{"compound": "Co3VP4O16", "space_group": "Pm, no. 6", "method": "r²SCAN+U", "atomic volume [Å³/atom]": 11.2}
{"compound": "CuAcKO3", "space_group": "C2/m, no. 12", "method": "r2SCAN", "atomic volume [Å³/atom]": 16.3}
{"compound": "CuAg2BrCl2", "space_group": "Cmc21, no. 36", "method": "r²SCAN+rVV10", "atomic volume [Å³/atom]": 22.6}
{"compound": "PbCs2TeSe", "space_group": "P21/m, no. 11", "method": "r²SCAN+rVV10", "atomic volume [Å³/atom]": 47.9}
{"compound": "C13H17BCl2N2", "space_group": "Cc, no. 9", "method": "r²SCAN+rVV10", "atomic volume [Å³/atom]": 9.7}
{"compound": "C7H8ClNO6", "space_group": "P-1, no. 2", "measured": "volume 9.93 Å³/atom (223 K, diffraction)", "method": "r²SCAN+rVV10", "atomic volume [Å³/atom]": 9.4}
{"compound": "MoPt2-type Pt2W", "method": "r2SCAN", "atomic volume [Å³/atom]": 15.2}
{"compound": "InNdCs2Cl6", "space_group": "P21/c, no. 14", "method": "r²SCAN+rVV10", "atomic volume [Å³/atom]": 35.5}
{"compound": "ZnAuCu2", "space_group": "P4/mmm, no. 123", "method": "r2SCAN", "atomic volume [Å³/atom]": 13.5}
{"compound": "LiSc2PaSe6", "space_group": "R3", "method": "r²SCAN+rVV10", "atomic volume [Å³/atom]": 25.1}
{"compound": "Fe5Y", "space_group": "F-43m, no. 216", "measured": "Fe5Y (P6/mmm): volume 13.90 Å³/atom (diffraction)", "method": "r2SCAN", "atomic volume [Å³/atom]": 14.4}
{"compound": "Pd5Mn2As", "space_group": "Pbam, no. 55", "method": "r2SCAN", "atomic volume [Å³/atom]": 15.0}
{"compound": "rubidium iodate", "space_group": "R3m, no. 160", "measured": "RbIO3 (Pm-3m): volume 18.47 Å³/atom (diffraction)", "method": "r2SCAN", "atomic volume [Å³/atom]": 18.7}
{"compound": "Al2HfSi", "space_group": "Cmcm, no. 63", "method": "r2SCAN", "atomic volume [Å³/atom]": 16.3}
{"compound": "C16H10CoN12", "space_group": "C2/m", "measured": "volume 11.77 Å³/atom (293 K, diffraction)", "method": "r²SCAN+rVV10", "atomic volume [Å³/atom]": 11.2}
{"compound": "Ca2Ni", "space_group": "Cmcm", "method": "r2SCAN", "atomic volume [Å³/atom]": 28.3}